First-principles data

rhombohedral KTbTe2 (R-3m, No. 166) was studied in DFT-r2SCAN, where its E_f equals -1.67 eV/atom.
a tetragonal In3GaP4(102) slab (I-42m, No. 121) was studied in r²SCAN+rVV10, where its E_vac − E_VBM equals 5.45 eV.
Cu3In3O8 (P21/c) was studied in DFT-r2SCAN, where its density equals 6.50 g/cm3, its energy above the convex hull of competing phases equals 32 meV atom⁻¹ and its cohesive energy (E_coh) equals 4.26 eV/atom.
tetragonal Sc4RuCu3 (P4/mmm, No. 123) was studied in DFT-r2SCAN, where its theoretical band gap Eg equals 0.00 eV.
triclinic Ba16WTe7O40 (P-1, No. 2) was studied in r²SCANh, where its volume equals 15.8 Å³/atom.
BeP2 (C2/c) was studied in DFT-HSE06, where its theoretical minimum direct band gap equals 1.64 eV.
Within DFT (LDA), L12 YIn3 is found to have a volume of 22.9 Å³/atom. Experimentally, it has a volume of 24.33 Å³/atom (diffraction).
Within DFT-r2SCAN, RaPd2Sb (Pnma) is found to have a volume of 25.2 Å³/atom.
Zn2SiTe4 (I-42m) was studied in the study of doping limits (r²SCAN+rVV10, against HSE06's band edges), where its p-type doping limit above the VBM equals 0.22 eV and its n-type pinning energy below the CBM equals 0.659 eV.
Within DFT-HSE06, rhombohedral SrB2S4 (R-3, No. 148) is found to have a theoretical band gap Eg of 3.84 eV.
CuNi7Ta16O48 (P-1) was studied in r²SCAN+U, where its volume equals 11.3 Å³/atom.
a cubic LiRh2Bi(110) slab (Fm-3m, No. 225) was studied in DFT-r2SCAN, where its work function Φ equals 4.22 eV.
Within DFT-r2SCAN, L10 VIr (P4/mmm) (no spin) is found to have a density of 14.80 g/cm3, a cohesive energy (E_coh) of 6.45 eV/atom and a N(EF) of 1.02 per eV per atom.
Within r²SCAN+U, cubic Sr3V5O12 (Ia-3d, No. 230) is found to have a B0 of 129 GPa.
tetragonal HfTa2N (P4/nmm, No. 129) was studied in DFT-PBEsol, where its shear modulus G equals 84 GPa and its tensile modulus equals 224 GPa.
Within DFT-r2SCAN, TiFeP (Pnma) is found to have an E_f of -0.98 eV/atom.
The (001) surface of CaTiPd6 (P4/mmm) was studied in DFT-r2SCAN, where its surface energy σ equals 1.25 J/m^2.
Within r²SCAN+U, orthorhombic In11RhMo12O48 (Cmmm, No. 65) is found to have a volume of 11.9 Å³/atom.
Within DFT-r2SCAN, orthorhombic Hf3AlN (Cmcm, No. 63) is found to have a surface energy γ of the lowest-energy face in its most stable termination of 1.95 J/m^2 and a WF of the most easily formed facet in its most stable termination of 3.94 eV.
a cubic HoPd3S4(110) slab (Pm-3n, No. 223) was studied in DFT-r2SCAN, where its surface energy σ equals 0.87 J/m^2.
orthorhombic Mn16O31F (Fmm2, No. 42) was studied in r²SCAN+U, where its density equals 5.15 g/cm3, its energy above the convex hull of competing phases equals 13 meV atom⁻¹ and its N(EF) equals 0.08 per eV per atom.
Within r²SCAN+rVV10, monoclinic SrTeO4 (P21/c, No. 14) (no spin) is found to have a theoretical band gap Eg of 3.19 eV.
tetragonal In5Bi3 (I4/mcm, No. 140) was studied in DFT-r2SCAN, where its density equals 8.63 g/cm3, its energy above the convex hull of competing phases equals 100 meV atom⁻¹, its cohesive energy (E_coh) equals 2.32 eV/atom and its N(EF) equals 0.49 per eV per atom.
Within DFT-HSE06, rhombohedral Sr7Hf(BO3)6 (R-3, No. 148) is found to have a theoretical band gap Eg of 5.99 eV.